Within revTPSS, rhombohedral double perovskite Ba2BiTaO6 (under biaxial strain of +2% in the (0001) plane, other dimensions fixed) is found to have an energy difference ΔE with respect to the unstrained lattice of 11.49 meV per atom and a mean in-plane normal stress in the tension-positive convention of 5.776 GPa.
WTiSSe3 in P3m1 ((0001) biaxial strain, ε = +1%) was studied in PBE+D3(BJ), where its cell length a equals 3.347 Å, its c-axis length equals 12.40 Å, its calculated density equals 6.911 g/cm3, its average nearest-neighbor distance ⟨d_NN⟩ equals 2.507 Å, its smallest first-neighbour distance of tungsten equals 2.439 Å and its maximum distance from W to its first-shell neighbors equals 2.559 Å.
BaCaSn2O6 in Pm was studied in rigid-ion Morse (force field) (remark: doubtful), where its average volume per atom equals 13.5 Å^3/atom.
Within r²SCAN, CaGa2GeO6 in R-3 (at a pressure of 3 GPa) is found to have a cell length a of 5.006 Å, a c-axis length of 16.30 Å, a calculated density of 4.903 g/cm3, an average nearest-neighbor distance ⟨d_NN⟩ of 1.955 Å and a mean Ge-site bond distance (CN = 6) of 1.907 Å.
Within GGA-PBE, Fe3Co2Ni7 in Pmmm ((001) biaxial strain, ε = -1%) is found to have a maximum distance from Fe to its first-shell neighbors of 2.528 Å and an ε_zz (z normal to the (001) plane) of 1.184 %.
YSc2N3 in I4/mmm ((001) biaxial strain, ε = +1.6%) was studied in LAK, where its energy difference ΔE with respect to the unstrained lattice equals 7.446 meV per atom and its mean in-plane normal stress in the tension-positive convention equals 5.815 GPa.
Within GGA-PBEsol, Sr2HfTiO6 in P4/mmm (at 12 GPa) is found to have a cell length a of 5.531 Å, a c-axis length of 3.940 Å, a calculated density of 6.855 g/cm3, an average nearest-neighbor distance ⟨d_NN⟩ of 2.095 Å, a smallest first-neighbour distance of oxygen of 1.902 Å and a maximum distance from O to its first-shell neighbors of 2.009 Å.
Rb2TlVF6 in P-1 was studied in r²SCAN, where its maximum local spin moment equals 1.850 Bohr magnetons.
In the lab, RhAl (Pm-3m) shows a formation enthalpy of -212.7 kJ/mol (powder, direct synthesis calorimetry). RhAl in P3m1 was studied in GGA-PBE, where its formation energy from the elements equals -0.38 eV atom⁻¹.
As measured, LiBr (Fm-3m) has a band gap of 7.6 eV. NaCl-type LiBr was studied in HSE03, where its calculated band gap E_g equals 5.97 eV.
Within MACE-MPA-0 (machine-learned potential), PbMgO2 in P4/nmm (remark: doubtful: it relaxed to a cell whose proportions differ from the given one's by over 8%; without LO-TO splitting) is found to have an ω_max(Γ) of 489 cm-1.
Na3Cr3GeO8 in P2/m (-1% axial strain in the [010] direction) was studied in PET-OMat-S (machine-learned potential), where its energy difference ΔE with respect to the unstrained lattice equals 0.937 meV per atom and its stress along the uniaxial loading direction (positive for tension) equals -2.627 GPa.
Within PBE+D3+SOC, Cd2SnGeO6 in R3 is found to have an orientationally averaged effective hole mass (harmonic average) of 2.064 mₑ.
Ba4BiAs in Cmcm ((100) biaxial strain, ε = +0.75%) was studied in GGA-PBE, where its mean density of states in a window of roughly ±0.4 eV centred on E_F equals 0.611 states/eV per atom, its energy difference ΔE with respect to the unstrained lattice equals 0.713 meV per atom and its mean in-plane normal stress in the tension-positive convention equals 0.436 GPa.
Within GGA-PBEsol, InAl2GaPAs3 in Pm (+0.5% biaxial strain in the (001) plane) is found to have an energy difference ΔE with respect to the unstrained lattice of 0.365 meV per atom.
Within GGA-PBEsol, CoCuMo2 in P4/mmm is found to have an average volume per atom of 13.0 Å^3/atom.
GeZr3O8 in C222 was studied in MACE-MPA-0+D3(BJ) (machine-learned potential), where its formation energy from the elements equals -3.05 eV atom⁻¹.
Experimentally, SiC (R3m) has a volume of 10.33 Å³/atom (diffraction). SiC in P63/mmc was studied in GFN1-xTB (tight binding), where its average volume per atom equals 9.6 Å^3/atom.
Within GGA-PBEsol, CsKAgInCl6 in P42/mmc is found to have a formation energy from the elements of -1.40 eV atom⁻¹.
Zr2TiN3 in P-3m1 was studied in GGA-PBEsol, where its cell length a equals 3.147 Å, its c-axis length equals 7.678 Å, its calculated density equals 6.870 g/cm3 and its average nearest-neighbor distance ⟨d_NN⟩ equals 2.206 Å.
Within HSE, BaAl2HfO6 in P4/mmm (at a pressure of 1.5 GPa) is found to have a calculated band gap E_g of 3.46 eV.
Within SevenNet-l3i5 (machine-learned potential), HgZnSeTe in P3m1 is found to have a formation energy from the elements of -0.32 eV atom⁻¹.
Within LDA, RbYCdN2 in P222 is found to have a calculated minimum vertical band gap of 0.326 eV.
Within MS2, Li4TiCO6 in C2 is found to have an orientationally averaged effective hole mass (harmonic average) of 1.984 mₑ.